First-principles data

Ra3CaO4 (Cmmm, no. 65) / r²SCAN+D4 (remark: doubtful) / directionally averaged hole effective mass (harmonic mean): 0.970 m0
HfZr2TiO8 (Pm, no. 6), +3% biaxial (001) strain at constant perpendicular cell length / DSH / calculated E_g^dir: 7.176 eV
CrP (I41md) / HSEsol (remark: without LO-TO splitting) / top zone-centre optical mode: 483 1/cm
Hg3ZnSTe3 (R3m), -1.2% biaxial strain in the (11-20) plane / PBEsol (remark: without LO-TO splitting) / top zone-centre optical mode: 276 1/cm
Sc2TaNbO8 (P-1, no. 2) / HSE06 (remark: doubtful: the cell and its end members may not have kept one structure) / ΔH_mix relative to ScTaO4 (P21/c) and ScNbO4 (P21/c): 0.152 meV/atom
Sr3Sc2Cu2O5S2 (I4/mmm, no. 139) / PBEsol / formation enthalpy: -2.5 eV/atom
HgHfO3 (R-3c, no. 167) / vdW-DF2 / bulk modulus B: 159 GPa
Hf2V3Pt (R-3m, no. 166), uniaxial strain ε = -0.75% along [0001] / HSE06 / DOS near E_F (about ±0.2 eV): 0.638 states/eV per atom / energy relative to the unstrained structure: 0.778 meV/atom / uniaxial tensile stress (negative in compression): -1.914 GPa
Al4P3As (P-4m2, no. 115), biaxial ε_∥ = +2%, (001) plane / DD-RSH-CAM / calculated E_g^dir: 2.084 eV
WMo3N4 (Pmm2, no. 25) / PBEsol / intrinsic resistivity at 300 K: 26 μΩ·cm
bcc vanadium, uniaxial strain ε = -0.75% along [111] / TASK / calculated E_gap: 0.0 eV [observed: unstrained V (Im-3m): band gap = 0 eV (a metal, no gap)]
Ti2TaW5 (C2/m), +1.5% biaxial strain in the (001) plane / PBEsol / DOS near E_F (about ±0.2 eV): 0.899 states/eV per atom / energy relative to the unstrained structure: 5.992 meV/atom / mean in-plane stress σ_∥ (positive = tensile): 4.306 GPa
CsTlTiCl5Br (Imm2) / r²SCAN+SOC / formation enthalpy: -1.8 eV/atom
rocksalt zinc(II) oxide (Fm-3m, no. 225), uniaxial strain ε = -1.5% along [111] / PBEsol / average volume per atom: 10 A^3/atom [observed: unstrained ZnO (P63mc): volume = 11.90 Å³/atom (293 K, diffraction)]
In4NP2As (R3m, no. 160), 6 GPa / TM / average volume per atom: 22 A^3/atom
BaSrAu2P2 (P-3m1, no. 164) / HSE06 / calculated E_gap: 0.0 eV
L12 Pt3Ag, uniaxial strain ε = -1.6% along [001] / LDA (remark: without LO-TO splitting) / top zone-centre optical mode: 223 1/cm
InGeTe2 (R-3m, no. 166) / PBEsol / average volume per atom: 27 A^3/atom
Ti3C (Immm, no. 71) / r2SCAN / lattice parameter along the a axis: 3.082 Å / b: 4.173 Å / lattice parameter c: 9.081 Å / mass density: 4.426 g/cm3 / mean nearest-neighbor separation: 2.093 Å
Cu2Ga2S3Se (Cm, no. 8) / vdW-DF-C09 (remark: doubtful: it includes the strain energy of another functional's geometry) / formation enthalpy: -0.5 eV/atom
In3GaSbPAs2 (Cm, no. 8) / LDA / transverse elastic wave velocity in the polycrystal: 2.267 km/s / Debye temperature Θ_D from the average sound velocity: 251.3 K
Cs3RbAu2P2 (Pm, no. 6), biaxial ε_∥ = +3%, (001) plane / r²SCAN0 / calculated E_g^dir: 2.309 eV
YInGa2N4 (I-4, no. 82), biaxial ε_∥ = -3.6%, (001) plane / PBEsol / lowest optical phonon frequency at Γ (imaginary shown as negative): 134.1 1/cm / mean electronic dielectric constant ε_∞: 6.933 / static refractive index n(0) averaged over directions: 2.633 / refractive index difference n_e − n_o: -0.015
Cd3Hg2S4Te (R3m, no. 160) / PET-MAD-S 1.6 (machine-learned potential) / average volume per atom: 27 A^3/atom
SrAu2Sn2 (P21/m, no. 11) / PBEsol / average volume per atom: 25 A^3/atom
stannite copper zinc silicon sulfide / r2SCAN / mass density: 4.046 g/cm3 / mean nearest-neighbor separation: 2.210 Å / lattice parameter along the a axis: 5.225 Å / lattice parameter c: 10.48 Å / average of the 4 shortest interatomic distances from the Si site: 2.152 Å [observed: Cu2ZnSiS4 (wurtz-stannite, Pmn21): density = 3.968 g/cm³ (300 K, X-ray)]
PdPt2Bi2 (R-3m), +2% biaxial strain in the (0001) plane / PBEsol / average volume per atom: 21 A^3/atom
ScInN2 (R-3m, no. 166), biaxial ε_∥ = -0.75%, (0001) plane / PET-OMAD-S (machine-learned potential) / energy relative to the unstrained structure: 1.755 meV/atom / mean in-plane stress σ_∥ (positive = tensile): -3.222 GPa
K3Ta2AsO9 (P-3m1, no. 164) / evGW0@PBEsol / calculated E_gap: 4.6 eV
LaPt3Al2 (P6/mmm, no. 191) / PBEsol / DOS near E_F (about ±0.2 eV): 0.344 states/eV per atom / direction-averaged Drude plasma frequency: 5.571 eV / ω_p (basal plane): 3.656 eV / c-axis Drude plasma frequency: 8.147 eV / direction-averaged resistivity scaling figure of merit (ρ_0λ): 13.04 10⁻¹⁶ Ω m² / (ρλ)_ab: 26.03 10⁻¹⁶ Ω m²
HfWRuC (P-6m2, no. 187), at the lattice parameters of TiWRuC / HSE06 / calculated E_gap: 0.0 eV
BeZnSe2 (R3m, no. 160), uniaxial strain ε = +3% along [0001] / HLE17 / calculated E_g^dir: 2.933 eV